Crystal & Space group & System & Functional & Volume per atom [Å³ per atom] & experiment \\
\hline
D022 titanium trialuminide & - & -1.6% uniaxial strain along [110] & DFT-r2SCAN & 15.4 & - \\
NbSSe & P$\bar{6}$m2, hexagonal & - & PBE+D3(BJ) & 19.9 & - \\
tantalum ruthenium iridium oxide (TaRu$_{2}$IrO$_{8}$) & Imm2, orthorhombic & at 10 GPa & DFT-PBEsol & 10.4 & - \\
W-Nb-Al compound WNbAl$_{10}$ & P312, trigonal & - & DFT-PBEsol & 15.6 & - \\
Li2YBiS4 & C2/m & - & revPBE & 21.9 & - \\
BiTaP$_{2}$O$_{10}$ & Pm, monoclinic & - & MACE-MPA-0 (machine-learned potential) & 13.7 & - \\
NbP (niobium phosphide) & I4$_{1}$md, tetragonal & -1% biaxial strain in the (001) plane & MS2 & 15.6 & - \\
PbHfO3 & P4mm & - & DFT-PBEsol & 14.0 & PbHfO3 (Pbam): volume 14.10 Å³/atom (100 K, diffraction) \\